Computed values

r²SCAN+rVV10 gives Pt2Bi5 in C2/c a shear modulus of 22 GPa and a Young's modulus of 61 GPa.
DFT-r2SCAN gives the hexagonal Ba4Sr3IClF12(21-30) surface in P-6 a surface energy of 0.46 J/m².
DFT-r2SCAN predicts that a neutral platinum vacancy in orthorhombic Pt3Cd7 in Imm2 (Pt-rich) has a defect formation energy of 0.11 eV.
r²SCAN+rVV10 predicts that tetragonal Cd14GeTe16 in P-42m has a density of 5.72 g/cm³, an energy above competing phases of 7 meV/atom and a cohesive energy of 2.49 eV/atom.
HSE06, as a correction to r²SCAN predicts that the (001) surface of Ta3SbO9 in P21/m has an ionisation energy by HSE06 at the most stable face of 6.91 eV and an electron affinity by HSE06 of 3.21 eV.
r²SCAN+rVV10 predicts that a (1 0 1)-oriented surface of monoclinic LiV2Mo2O8(AsO4) in P2_1/c has a surface energy of 0.60 J/m².
DFT-PBEsol gives Ni4CdGa3Pb in P4/nmm an energy of formation of -0.26 eV per atom.
r²SCAN+U predicts that orthorhombic chromium orthovanadate has a volume of 11.5 Å³ per atom. In the lab, CrVO4 (Cmcm) shows a volume of 11.38 Å³/atom (diffraction).
DFT-r2SCAN gives orthorhombic Pt3Sb2 in Ibam (no spin) a volume of 19.3 Å³ per atom.
DFT-r2SCAN gives trigonal zinc tetrafluoroberyllate (ZnBeF4) in P3_121 a bulk modulus of 13 GPa.
DFT-r2SCAN gives hexagonal Gd2O3 in P-3m1 a bulk modulus of 145 GPa. As measured, Gd2O3 (cubic C-type, Ia-3) has a bulk modulus of 134 GPa (pressure derivative fixed at 4).
r²SCAN+rVV10 predicts that tetragonal In8AlAs9 in I-4m2 has an energy of formation of -0.38 eV per atom.
DFT-r2SCAN predicts that tetragonal NiIr2Zn2Ge2 in P4/mmm has a shear modulus of 65 GPa and a Young's modulus of 174 GPa.
DFT-r2SCAN gives tetragonal RbSrRu4As4 in P4/mmm an energy of formation of -0.63 eV per atom.
DFT-HSE06 predicts that trigonal KLiAgSbS4 in P3_1 has a calculated band gap of 2.67 eV.
DFT-r2SCAN gives triclinic GdHf7O15F in P1 (remark: the magnetic order is undecided) a net moment of 0.29 μB per atom.
r²SCAN+D4 predicts that rhombohedral YNHCl in R-3m has a volume of 16.2 Å³ per atom.
r²SCAN+rVV10 gives the triclinic SnGe3(SeO3)8(0 1 1) surface in P-1 an ionization potential of 7.26 eV.
DFT-r2SCAN gives orthorhombic La2Pd3Ga2 in Cmcm a density of 8.24 g/cm³, an energy above competing phases of 26 meV/atom, a cohesive energy of 4.56 eV/atom and a states at Fermi level of 0.56 per eV per atom.
DFT-r2SCAN gives triclinic Zn19Sn(CN2)20 in P1 a density of 3.40 g/cm³, an energy above competing phases of 17 meV/atom and a cohesive energy of 4.81 eV/atom.
DFT-r2SCAN predicts that triclinic Zr3O3N2 in P-1 has a shear modulus of 69 GPa and a Young's modulus of 183 GPa.
DFT-r2SCAN predicts that BaSc2OTe2 in P4/mmm has a bulk modulus of 59 GPa.
the study of adsorption in the RPA (on RPBE's orbitals and structures) gives the (110) surface of YPdAu in I4mm (sites: 2) an energy of CO on one atom less that at its best other site, in the RPA of 0.04 eV.
DFT-HSE06 gives HgMoSe2 in P-6m2 a calculated band gap of 0.65 eV.
DFT-r2SCAN gives cubic Y3Ga3Mo2O12 in Ia-3d a net moment of 0.00 μB per atom.
r²SCAN+rVV10 predicts that the (111) surface of Au2SiS3 in Cmce (remark: perhaps lowered by a distortion) has a surface energy of 0.34 J/m².
DFT-r2SCAN predicts that the tetragonal K2PdSnSe4(1 0 0) surface in I4/mcm has a surface energy of 0.22 J/m².
DFT-HSE06 predicts that KLiSn2O2F6 in Pnma has a volume of 14.9 Å³ per atom.
DD-RSH-CAM with spin-orbit coupling predicts that 1T-hafnium disulphide has a calculated excess of the least direct gap over the band gap by DD-RSH-CAM of 0.92 eV.
DFT-r2SCAN gives tetragonal Mn4PbGe in P4/nmm an energy of formation of 0.06 eV per atom.
DFT-HSE06 gives Al2WO6 in P321 a calculated least direct gap of 4.06 eV and a calculated band gap with spin-orbit coupling of 4.03 eV.
DFT-HSE06 gives La2MgS4 in Fd-3m a volume of 28.1 Å³ per atom.